Simulation summary

Formula, Symmetry, System, Method, Remark, Result, experiment
tetragonal Mg2Cd3HgTe6, "P-4m2, no. 115", -, DFT-r2SCAN, -, a-axis lattice constant 4.629 Å; lattice constant c 19.49 Å, -
tetragonal cadmium monoxide, "I4/m, no. 87", -, MACE-MPA-0 (machine-learned potential), -, volume 20.3 Å3/atom, CdO (Fm-3m): volume = 12.95 Å³/atom (diffraction)
tetragonal Pt5TlAs, "P4/mmm, no. 123", "neutral arsenic-site vacancy (V_As), periodic cell with 28 atoms", DFT-r2SCAN, -, density of states within about 0.4 eV of the Fermi energy 0.571 states/eV per atom, -
BaCrS3, P63/mmc, "Sb substituting for Cr, 1 in 6", OFR2, -, density of states within about 0.4 eV of the Fermi energy 0.395 states/eV per atom; electron spin polarization in an energy window around EF 61.24 %; largest local magnetic moment (spin contribution) 2.106 Bohr magnetons, -
monoclinic InSe2, "C2/m, no. 12", -, HSE06+D3, -, average layer spacing d_avg 11.09 Å, -
CaBi2F8, -, "thin (100)-oriented layer, ca. 8 Å thick, in the ordered crystal's own setting, outermost F sites occupied by H", DFT-HSE06, -, calculated lowest direct bandgap 4.252 eV, -
monoclinic Sc3Hf2ZrN6(0 1 0), "C2/m, no. 12", 4.8 Å thick, PET-OMat-S (machine-learned potential), -, surface energy γ 2.92 J/m2, -
BaPdGe3, I4mm, "(100) surface, 6.8 Å film", r2SCAN+SOC, -, surface energy γ 0.75 J/m2, -
monoclinic CaLaGeSn, "C2, no. 5", -, DFT-r2SCAN, -, density of states within about 0.4 eV of the Fermi energy 0.566 states/eV per atom, -
tetragonal scandium nickel borocarbide, "I4/mmm, no. 139", -, DFT-r2SCAN, -, density of states within about 0.2 eV of the Fermi energy 0.511 states/eV per atom, -
trigonal Rb2LiVBr6, "P-3m1, no. 164", "neutral bromine-site vacancy (v_Br), periodic cell with 30 atoms", DFT-r2SCAN, -, mean outward relaxation of the nearest neighbours around the defect 0.244 Å; largest atomic shift in the host crystal 0.295 Å, -
triclinic Au5GaSn4, "P1, no. 1", "neutral tin-on-gold antisite defect (Sn_Au) (site 5 of 5), periodic cell with 30 atoms", DFT-PBEsol, -, density of states within about 0.4 eV of the Fermi energy 0.385 states/eV per atom, -
rhombohedral Ga6AlAs7, "R3, no. 146", "neutral gallium-site vacancy (V_Ga) (site 2 of 2), periodic cell with 42 atoms", r2SCAN+rVV10, doubtful, calculated largest gap near EF 1.055 eV, -
cubic TiMnIrGe(1 1 0), "F-43m, no. 216", 4.2 Å thick, PBEsol+SOC, doubtful, largest local magnetic moment (spin contribution) 2.380 Bohr magnetons; maximum absolute local orbital moment 0.046 Bohr magnetons, -
GaAl6Sb7, R3m, "neutral Sb vacancy (site 2 of 7), 42-atom cell", DFT-PBEsol, doubtful, net spin magnetic moment per cell 0.203 Bohr magnetons; largest local magnetic moment (spin contribution) 0.025 Bohr magnetons, -
PuH2, Fm-3m, "Zr substituting for Pu, 1 in 8", DFT-r2SCAN, not the ground state, density of states within about 0.4 eV of the Fermi energy 0.803 states/eV per atom; electron spin polarization in an energy window around EF 82.53 %; net spin magnetic moment per cell 38.26 Bohr magnetons; largest local magnetic moment (spin contribution) 5.355 Bohr magnetons, -